DFT results

BeBi in Pmma; optB86b-vdW; V/N 21.9 Å³/atom
orthorhombic AlZn2AsSe2 in C222; r²SCAN; V/N 22.8 Å³/atom
tetragonal Ru2MgGe2 in I4/mmm; r²SCAN; V/N 14.7 Å³/atom
hexagonal CrCa3N3 in P63/m; r²SCAN; V/N 16.2 Å³/atom [lab value: CrCa3N3 (Cmcm): volume = 15.72 Å³/atom (diffraction)]